First-principles data

PON (I212121) was studied in r2SCAN, where its formation energy equals -1.28 eV per atom. When PON (alloy, I-42d) is measured, the formation enthalpy is -371.7 kJ/mol (298 K, high-temperature solution calorimetry in sodium molybdate melt).
GaGe$_{6}$Sb (No. 121) was studied in r2SCAN, where its net magnetic moment equals 0.00 μB per atom.
Within r2SCAN, CuHfSc (No. 107) is found to have a shear modulus of 44 GPa and a Young's modulus of 114 GPa.
NiMn$_{3}$ThP$_{12}$ (No. 148) was studied in r2SCAN (remark: the magnetic order is undecided), where its largest atomic moment equals 1.26 μB, its magnetisation equals 0.05 T, its size of the spin polarisation at Fermi level equals 92 % and its lead of parallel spins over the best other order equals 4 meV per magnetic atom.